DFT results

According to r2SCAN+U, Ag2O4V (P-1) has an atomic volume of 13.8 A^3/atom. According to DFT-r2SCAN, C2MoTi (R-3m) has an atomic volume of 10.2 A^3/atom. At the r2SCAN+rVV10 level, arsenic trisulfide (C2) shows an atomic volume of 24.1 A^3/atom. Measurements on As2S3 (P21/c) find a volume of 23.14 Å³/atom (diffraction). At the r2SCAN+U level, LaLiO6Ti2 (Pmc2_1) shows an atomic volume of 11.8 A^3/atom. According to DFT-r2SCAN, CoMnSn2Th (I4/mmm) has an atomic volume of 21.2 A^3/atom. According to DFT-r2SCAN, LiMoO2 (P-1) has an atomic volume of 9.2 A^3/atom. According to DFT-PBE, BaCuF4 (R-3) has an atomic volume of 16.7 A^3/atom. Experimentally, BaCuF4 (Cmc21) has a volume of 14.46 Å³/atom (diffraction). According to DFT-PBE, B3C7Sc2 (Pm) has an atomic volume of 9.3 A^3/atom. At the r2SCAN+U level, Mn3Fe2F12 (P622) shows an atomic volume of 18.2 A^3/atom. At the r2SCAN+U level, F5FeRa (P2_1) shows an atomic volume of 14.9 A^3/atom. At the DFT-PBE level, LaPS (Pnma) shows an atomic volume of 22.9 A^3/atom. According to DFT-r2SCAN, Fe3Li3O12Sb2 (P1) has an atomic volume of 10.4 A^3/atom.